| Compound | Symmetry | System | Functional | Computed band gap [eV] | experiment |
|---|---|---|---|---|---|
| NaLiRaSnSe4 | I-4 | -2.4% (001) biaxial strain | hybrid DFT (HSE06) | 3.04 | - |
| Fr4HgP2 | R-3m | - | DD-RSH-CAM | 1.31 | - |
| Ca2ScBiO6 | Fm-3m | on the lattice of Sr2ScBiO6 | hybrid DFT (HSE06) | 3.86 | - |
| Y4SnPTe2 | P2/m | - | DFT (PBEsol) | 0.00 | - |
| K2GeBr6 | I4/m | - | DFT (r2SCAN) | 1.34 | - |
| Ti2Fe2Ir2AlGa | P-4m2 | - | PBEsol+DMFT | 0.00 | - |
| La2YO2 | I4/mmm | +2.4% [100] uniaxial strain | hybrid DFT (HSE06) | 0.00 | - |
| D03 Cu3Al | - | +1.5% (110) biaxial strain, out-of-plane dimension fixed | WC | 0.00 | - |
| HfZrIr2Co2In2 | P-4m2 | -1.6% (001) biaxial strain | HSE03 | 0.00 | - |
| InAl3P3Sb | Pmm2 | +2% strain along the [001] axis, no transverse cell relaxation | HSE06@PBE | 1.49 | - |
| V7Cu | I4/mmm | - | DFT (r2SCAN) | 0.00 | - |
| C5H3I2N | Fmm2 | - | HSE06+D3 | 4.15 | - |
| Sc4Ir3 | R-3m | +0.5% uniaxial strain along [11-20] | hybrid DFT (HSE06) | 0.00 | - |
| C20Cl14N4 | P-1 | P = 3 GPa | HSE12 | 2.29 | - |
| Li2SrNb2O7 | I4/mmm | - | GLLB-SC | 3.84 | - |
| WMoS3Se | - | sheet, +2% in-plane uniaxial strain perpendicular to the shortest lattice vector | GFN1-xTB (tight binding) | 1.54 | - |
| PdAgZnGa | F-43m | - | DFT (PBEsol) | 0.00 | - |
| α-strontium aluminate | - | -1.5% (010) biaxial strain, out-of-plane dimension fixed | hybrid DFT (HSE06) | 6.13 | unstrained SrAl2O4 (P21): band gap 6.5 eV |
| Rb2Cd2PAs | P3m1 | - | HSE12s | 0.33 | - |
| BeMg3S2Se2 | R3m | -0.75% (10-10) biaxial strain | hybrid DFT (HSE06) | 3.56 | - |
| TiO2 | P41212 | - | DFT (PBEsol) | 3.28 | TiO2 (phase not stated): band gap 3.2 eV |
| Zn4S2SeTe | P3m1 | +2% [0001] uniaxial strain | HSE06@PBE | 0.94 | - |
| monoclinic ferrocene (C10H10Fe) | - | P = 4 GPa | HSE06+D3(BJ) | 4.97 | - |
| CsTaF6 (cesium hexafluorotantalate) | R-3 | - | DD-RSH-CAM | 13.56 | - |